Computed values

K4SnPbSe2Te2 in Pm, #6 by revM06 -> calculated minimum vertical band gap 3.011 eV
MgZrNi2 in Amm2, #38 by DFT-PBEsol -> isotropic aggregate V_P 5.071 km/s, speed of sound (shear waves, polycrystal) 2.446 km/s, Debye temperature from elastic constants 327.9 K
SrCuPF in P4/nmm, #129 by DFT-PBEsol (remark: without LO-TO splitting) -> top zone-centre optical mode 310 cm-1
BaLaTe2 in P4/mmm, #123 by DFT-r2SCAN -> lattice constant a 4.769 Å, c 6.741 Å, ρ 5.756 g/cm³, average nearest-neighbor distance 3.371 Å
SmOBr in P4/nmm by DFT-PBEsol -> atomic volume 20.1 A^3/atom [measured: volume 20.50 Å³/atom (diffraction)]
CuAgB2S4 in I-4 by LDA (VWN) -> electron effective mass m* 0.56 m_0
benitoite-type BaSi4O9 by DFT-HSE06 -> calculated bandgap 6.22 eV
bcc tantalum, -1% strain applied along the [001] axis by DFT-r2SCAN -> phonon-limited basal-plane resistivity at 300 K 14.34 μΩ·cm, ρ_ph(300 K) along c 13.88 μΩ·cm, EPC constant λ 1.013, average distance an electron travels between collisions at 300 K 3.387 nm [measured: unstrained Ta (Im-3m): resistivity 13.1 μΩ cm (293 K), resistivity 12.4 μΩ cm (bulk), electron–phonon coupling constant 0.69 (tunnelling)]
half-Heusler MgPtSb in F-43m by DFT-HSE06 -> average DOS within approximately ±0.4 eV of the Fermi level 0.326 states/eV per atom
Zr3TiV2C6 in P3m1, #156, at the lattice parameters of Ta3TiV2C6 by optPBE-vdW -> average DOS within approximately ±0.4 eV of the Fermi level 0.343 states/eV per atom
Hf2CuAl in Pmmm, #47 by HSE12 -> calculated bandgap 0.00 eV
ordered Mg0.5Hg0.5Te in P-4m2, #115 by DFT-PBEsol (remark: doubtful: two programs disagree under PBEsol) -> linear CTE α_avg (300 K) 3.209 10⁻⁶/K
NbCd2 in P6/mmm by WC -> atomic volume 19.0 A^3/atom
BiAlO2S in P4mm, #99 by LAK -> calculated bandgap 2.88 eV
Mg2YN in R-3m, #166 by PET-OMat-S (machine-learned potential) -> formation energy -0.31 eV per atom
GaAlB2N4 in Cm, #8, -1.6% isotropic strain within the (100) plane by TM (remark: doubtful: the cell isn't fully relaxed) -> atomic volume 8.1 A^3/atom